Simulation summary

r2SCAN+rVV10 run on SnSiO4 (P21212) finished: calculated E_g (direct) = 3.257 eV
HSE06 hybrid DFT run on Ca4AsNbS8 (C2/m) (remark: doubtful: the gap is so narrow that the bands may be crossed or inverted) finished: calculated E_g (direct) = 0.744 eV
optB88-vdW run on SbBN2 (P3m1) finished: calculated E_g (direct) = 0.879 eV
GW (G0W0@PBE) run on Mg2ZnO3 (P-3m1), uniaxial strain ∥ [0001]: -1.5% finished: calculated E_g (direct) = 5.267 eV
HSE06@PBE run on Li2GaAlO4 (C2/m) finished: calculated E_g (direct) = 6.819 eV
DFT-LDA run on Hf2ZrS3Se3 (P3m1), +0.75% (0001) biaxial strain finished: calculated E_g (direct) = 0.904 eV
PBE0@PBE run on PbCdS2 (P3m1) finished: calculated E_g (direct) = 3.188 eV
PBE+SOC run on c-zirconium oxide finished: calculated E_g (direct) = 3.737 eV [lab value: ZrO2 (monoclinic, P21/c): smallest direct gap 5.3 eV (electron energy loss spectroscopy)]
r2SCAN meta-GGA run on InF3 (Pm-3m) finished: calculated E_g (direct) = 5.363 eV [lab value: InF3 (R-3c): band gap 8.2 eV]
DFT (PBEsol) run on Ga2AlN3 (Cm) finished: calculated E_g (direct) = 2.540 eV [lab value: Ga2AlN3 (alloy, P63mc): band gap 4.09 eV (film, photoluminescence peak)]
HSE06@PBE run on HfSn3S7Se (P3m1), at a pressure of 1.5 GPa finished: calculated E_g (direct) = 1.963 eV
r2SCAN meta-GGA run on ferroelectric lithium metaniobate (R3c), -1.5% (10-10) biaxial strain finished: calculated E_g (direct) = 3.936 eV [lab value: unstrained LiNbO3 (R3c): smallest direct gap 3.8 eV (single crystal, optical absorption)]
PBE0@PBE run on zinc monoxide (F-43m), ε_biax = -4.5% in the (110) plane, all other strains zero finished: calculated E_g (direct) = 3.328 eV [lab value: unstrained ZnO (zinc blende, F-43m): band gap 3.27 eV]
PBE0 run on TiGeSiO6 (P2), uniaxial strain ∥ [001]: -3.6% finished: calculated E_g (direct) = 6.802 eV
WC run on AlInN2 (R-3m) finished: calculated E_g (direct) = 2.277 eV [lab value: Al0.5In0.5N (alloy, wurtzite, P63mc): optical gap 2.56 eV (film, sputtered on sapphire, degenerate n-type 10^20-10^21 cm-3, Burstein-Moss shifted)]
mBJ run on MgGeSi2O6 (R3) finished: calculated E_g (direct) = 5.628 eV
HSE06@PBE run on Sr2NbInO6 (Fm-3m), at a pressure of 4.5 GPa finished: calculated E_g (direct) = 5.727 eV
DFT-LDA run on YScAlInN4 (Cm) finished: calculated E_g (direct) = 1.792 eV
PBE0@PBE run on SnSi5C6 (Pm), -1.5% (001) biaxial strain finished: calculated E_g (direct) = 2.498 eV
HSE06 hybrid DFT run on MoSSe (P-6m2) finished: calculated E_g (direct) = 1.239 eV
HSE06@PBE run on YGaAl6N8 (C2/m) finished: calculated E_g (direct) = 4.327 eV
HSE06 hybrid DFT run on InScO3 (R3m) finished: calculated E_g (direct) = 3.841 eV
HSE06@PBE run on hexagonal gallium mononitride finished: calculated E_g (direct) = 3.148 eV [lab value: band gap 3.39 eV (2H, 300 K)]
HSE06@PBE run on LaBiAl2O6 (P4/nbm) finished: calculated E_g (direct) = 4.489 eV